Computed values

Calculations on tin substituting for gallium in CuPt-type In$_{0.5}$Ga$_{0.5}$As (1/7 substitution) with r2SCAN yield a ΔE$_{sub}$ of 1.2 eV.

With RPBE, we obtain for neutral germanium on the antimony site (next to 6 Te) in a sheet of GeSb$_2$Se$_2$Te$_2$ (28-site supercell) (remark: doubtful) a work function of 5.6 eV.

As measured, SnSe2 (P-3m1) has an electron affinity of 5.18 eV (n-type). Calculations on a two-dimensional crystal of 1T-SnSe$_2$ (1L) with HSEsol yield an electron affinity χ of 5.2 eV.

Calculations on the (10-10) facet of trigonal intermetallic CoAu$_3$Cu$_2$Sn$_6$ (P-3m1) (3.6 Å thick layer) with PET-OMat-S (machine-learned potential) yield a surface formation energy of 0.6 J/m^2.

Calculations on the (010) surface of TiNbO4 (Pnc2) (9.3 Å film) with r2SCAN yield a magnetic moment per atom of 0.0 μ_B/atom.

Calculations on the (110) facet of orthorhombic ordered Mg$_{0.5}$CdZn$_{0.5}$SO (Amm2) (3.5 Å thick layer) with PBE yield a surface formation energy of 0.5 J/m^2.

With PBE, we obtain for the (11-20) facet of trigonal Ti$_2$C (R-3m) (4.6 Å thick layer) a mean NN distance of 2.037 Å, a film thickness measured between the outermost atomic centers of 3.009 Å and a shortest interatomic contact of 2.015 Å.

With PBEsol, we obtain for tetragonal intermetallic FeCu (P4/mmm) a theoretical density of 8.775 g/cm³, an average nearest-neighbor distance around Cu (CN = 12) of 2.521 Å and an average nearest-neighbor distance around Fe (CN = 12) of 2.521 Å.

Calculations on the (100) surface of YScN2 (P4/nmm) (10.1 Å film) with SCAN (remark: doubtful: it includes the strain energy of another functional's geometry) yield a surface formation energy of 2.4 J/m^2.

Calculations on Co substituting for Cu in Ni3Cu3Sn2 (P-6m2) (11.1% Co) with PBEsol yield a density of states within about 0.4 eV of the Fermi energy of 0.584 states/eV per atom and a spin polarization near the Fermi level of -1.15 %.

As measured, HfSiO4 (amorphous) has a band gap of 6.0 eV. Calculations on orthorhombic HfSiO$_4$ (Pmmm) with PBE0@PBE yield a calculated bandgap energy of 4.5 eV.

With vdW-DF-cx, we obtain for oxygen substituting for fluorine in orthorhombic KWN$_2$F (Pmmm) (1/6 substitution) a density of states within about 0.4 eV of the Fermi energy of 0.266 states/eV per atom.

Calculations on ZnFe7 (Im-3m) (far pair) with PBEsol yield a density of states within about 0.4 eV of the Fermi energy of 0.795 states/eV per atom, a spin polarization near the Fermi level of 6.98 %, a total magnetic moment per cell of 31.53 Bohr magnetons, a largest on-site spin moment of 2.281 Bohr magnetons and a pair binding energy (negative = bound) of -0.290 eV.

With r2SCAN, we obtain for a neutral vacant nitrogen site (site 2 of 2) in orthorhombic ordered Sc$_{0.5}$Al$_{0.5}$N (Pna2$_1$) (32-atom supercell, referenced to the pure elements) a defect formation enthalpy ΔH$_f$ of 5.2 eV.

With PBE, we obtain for the (10-11) facet of rhombohedral tin phosphide Sn$_4$P$_3$ (R-3m) (10.4 Å thick layer) a density of states within about 0.2 eV of the Fermi energy of 0.375 states/eV per atom.

With BLYP, we obtain for trigonal Ag$_8$OF$_3$ (P-3m1) a volume per atom of 16 Å3/atom.

Calculations on orthorhombic WSeTe (Pnma) with r2SCAN+D3(BJ) yield a volume per atom of 23 Å3/atom.

Calculations on rhombohedral LiSbTiSnO$_6$ (R3) with PBE0 (remark: doubtful: it includes the strain energy of another functional's geometry) yield a mixing energy relative to LiSbSn$_2$O$_6$ and LiSbTi$_2$O$_6$ in the R3 structure of 23.82 meV atom⁻¹.

Calculations on the (100) facet of tetragonal ordered Hf$_{0.25}$Zr$_{0.25}$Ti$_{0.5}$N (I4/mmm) (11.0 Å thick layer) with PBEsol yield a density of states within about 0.2 eV of the Fermi energy of 0.402 states/eV per atom.

Measurements on GaSe (P63/mmc) find a band gap of 2.3 eV (film, 3 layers, 77 K, scanning tunnelling spectroscopy). Calculations on a two-dimensional crystal of beta-GaSe (P6$_3$/mmc) (3-layer-thick film) with HSE06@PBE yield a calculated bandgap energy of 2.0 eV.

With PBEsol, we obtain for a neutral Ni-on-Fe antisite (next to 6 Fe and 6 Ni) in NiFe (Fmmm) (32-atom cell) a density of states within about 0.4 eV of the Fermi energy of 0.991 states/eV per atom, a spin polarization near the Fermi level of -35.72 %, a total magnetic moment per cell of 48.51 Bohr magnetons and a largest on-site spin moment of 2.618 Bohr magnetons.

Calculations on the (10-11) facet of rhombohedral intermetallic Ir$_4$Cd (R-3m) (7.1 Å thick layer) with PBEsol yield a density of states within about 0.2 eV of the Fermi energy of 1.244 states/eV per atom.

With PBEsol, we obtain for the (001) surface of galena (PbS) (Fm-3m) (17.7 Å film) a surface formation energy of 0.2 J/m^2.

Calculations on trigonal Sc$_9$B$_3$In$_2$Sn (P-3m1) with SevenNet-0 (machine-learned potential) yield a volume per atom of 21 Å3/atom.

Calculations on a two-dimensional crystal of trigonal CaH$_2$O$_2$ (P-3m1) (1L) with optB86b-vdW (remark: doubtful: it includes the strain energy of another functional's geometry) yield an E$_{form}$ of -1.9 eV/atom.

With PBE, we obtain for a neutral zirconium self-interstitial in tetragonal ordered Hf$_{0.25}$Zr$_{0.5}$Ti$_{0.25}$O$_2$ (I-4) (24-site supercell) a calculated largest E$_g$ near the Fermi energy of 2.145 eV and a calculated occupied-unoccupied gap of 0.207 eV.

With r2SCAN, we obtain for orthorhombic tungsten vanadium germanide WVGe$_4$ (F222) a magnetic moment per atom of 0.2 μ_B/atom.

Calculations on the (110) facet of cubic lithium aluminum hydride LiAlH$_4$ (P-43m) (14.2 Å thick layer) with HSE06 yield an electron affinity χ of 3.0 eV.

With PBEsol, we obtain for the (100) facet of orthorhombic intermetallic MnFeCo (Fmm2) (6.8 Å thick layer) a work function of 4.1 eV.

Calculations on the (010) facet of monoclinic palladium cadmium oxide PdCdO$_3$ (Cc) (7.1 Å thick layer) with PBE (remark: doubtful: it includes the strain energy of another functional's geometry) yield a surface formation energy of 0.4 J/m^2.

When WS2 (R3m) is measured, the ionisation energy is 5.74 eV (film, 1 layer). With LDA, we obtain for a two-dimensional crystal of hexagonal tungsten sulfide WS$_2$ (P6$_3$/mmc) (1L) an ionisation energy of 5.9 eV.

With PBEsol, we obtain for rhombohedral calcium tin tantalum oxide CaSn$_3$Ta$_4$O$_{14}$ (R-3m) (remark: doubtful) a reciprocal of the direction-averaged inverse hole effective mass of 0.826 m_e.